Simulation summary

Q: What does a calculation of effective masses (r2SCAN on HSE06+D3's structure, without spin-orbit coupling) give for NbSe2Br2 (C2/m, #12)?
A: The ⟨mh*⟩ is 1.75 mₑ, the electron density-of-states effective mass is 4.37 mₑ, the r2SCAN conduction-band effective mass in the lightest direction is 0.25 mₑ, the heaviest principal electron mass is 7.53 mₑ, the CB to CB+1 separation ΔE at the CBM k-point is 1.06 eV and the DOS effective mass md* for holes is 3.16 mₑ.

Task: estimate the r²SCAN result for LiAuO2 (C2/m, #12).
Answer: total magnetic moment per atom 0.00 μB per atom

Q: What does r2SCAN+rVV10 give for MoO3 (Pc)?
A: The calculated band-gap energy is 2.73 eV.
Measurements on MoO3 (α, orthorhombic) find a band gap of 3.0 eV (bulk, approximate value).

Task: estimate the GGA-PBEsol result for CaLaN2H (P63mc, #186).
Answer: enthalpy of formation -1.03 eV/atom

Task: estimate the r2SCAN+D4 result for Ga4P3HS (Pmn21, #31).
Answer: minimum splitting between the top two valence bands near the VBM 0.23 eV, effective hole mass mh* along the direction of smallest mass 0.14 mₑ, vertical energy spacing from the valence band edge to the next band below 0.28 eV, avg. intralayer hole eff. mass 0.22 mₑ, splitting between the spin-up and spin-down conduction band minima 0.00 eV and splitting between the spin-up and spin-down valence band maxima 0.00 eV

Q: What does r²SCAN give for RbGeBr3 (R3c, #161)?
A: The cell volume per atom is 36.3 Å3/atom.
In the lab, RbGeBr3 (Pna21) shows a volume of 34.80 Å³/atom (diffraction).

Q: What does r²SCAN give for CoP2 (P21/c)?
A: The optical dielectric constant is 21.14, the wavenumber of the softest optical phonon is 167 1/cm, the highest zone-centre phonon wavenumber with the longitudinal-optical (LO) correction is 495 1/cm, the refractive index for light polarised along the slowest principal axis is 4.73 and the ⟨Z*⟩(Co) is -5.11 e.

Task: estimate the r2SCAN+rVV10 result for Ba2CaO2I2 (I4/mmm, #139).
Answer: ρ_calc 5.32 g/cm^3, energy relative to competing phases 70 meV atom⁻¹ and energy of cohesion 4.84 eV/atom

Q: What does r2SCAN+rVV10 give for Hg2GeSe4 (Pmn21)?
A: The ρ_calc is 6.89 g/cm^3 and the energy of cohesion is 2.61 eV/atom.
As measured, Hg2GeSe4 (tetragonal, low-temperature modification, I-4) has a density of 7.09 g/cm³ (direct experimental density, not X-ray).

Q: What does r²SCAN give for alpha-Bi2O3?
A: The cell volume per atom is 16.7 Å3/atom.
When Bi2O3 (P21/c) is measured, the volume is 16.51 Å³/atom (diffraction).

Q: What does r2SCAN+rVV10 give for elpasolite Cs2NaInCl6?
A: The enthalpy of formation is -2.05 eV/atom.

Task: estimate the r²SCAN result for CsLi2AcF6 (Fm-3m, #225).
Answer: total magnetic moment per atom 0.00 μB per atom

Q: What does HSE give for NiO2 (R-3m)?
A: The calculated band-gap energy is 2.56 eV.

Task: estimate the GGA-PBEsol result for LiTcO4 (Fd-3m).
Answer: cell volume per atom 13.4 Å3/atom

Task: estimate the r2SCAN+U result for perovskite TlCrO3.
Answer: largest local moment 2.41 μ_B, magnetisation μ0M 0.00 T and energetic preference for ferromagnetism over the lowest-lying alternative ordering -21 meV per magnetic atom
Measurements on it find an ordered moment of 2.46 μB (for Cr, 1.5 K, neutron powder diffraction).

Q: What does r²SCAN give for SnGe2O6 (P-31m, #162)?
A: The me* is 0.24 mₑ.

Task: estimate the PBEsol, Reuss's bound at 300 K result for PdPtBe (P4/mmm, #123).
Answer: PBEsol-calculated K_Reuss at 300 K 207.4 GPa

Q: What does HSE give for NHF6 (P3m1)?
A: The calculated band-gap energy is 5.17 eV.

Q: What does GGA-PBE give for BaCuAg (Pmma)?
A: The cell volume per atom is 27.9 Å3/atom.

Q: What does r²SCAN give for BiInO4 (Cmmm, #65)?
A: The ρ_calc is 8.03 g/cm^3, the energy relative to competing phases is 23 meV atom⁻¹ and the energy of cohesion is 3.97 eV/atom.

Task: estimate the r2SCAN+rVV10 result for K2ZnSnSe4 (I-4, #82).
Answer: enthalpy of formation -0.98 eV/atom

Task: estimate the anisotropic Eliashberg theory in r2SCAN result for Nb4CoGe (P4/mcc, #124).
Answer: anisotropic Migdal–Eliashberg critical temperature Tc calculated with r²SCAN 4.0 K

Task: estimate the r²SCAN result for KBrO3 (R3m) (remark: without LO-TO splitting).
Answer: highest optical phonon frequency at Γ 801 1/cm

Task: estimate the r²SCAN result for MoBeB (P-6m2, #187).
Answer: ρ_calc 6.91 g/cm^3, energy relative to competing phases -16 meV atom⁻¹, energy of cohesion 5.61 eV/atom and electronic density of states at the Fermi level N(EF) 0.29 per eV per atom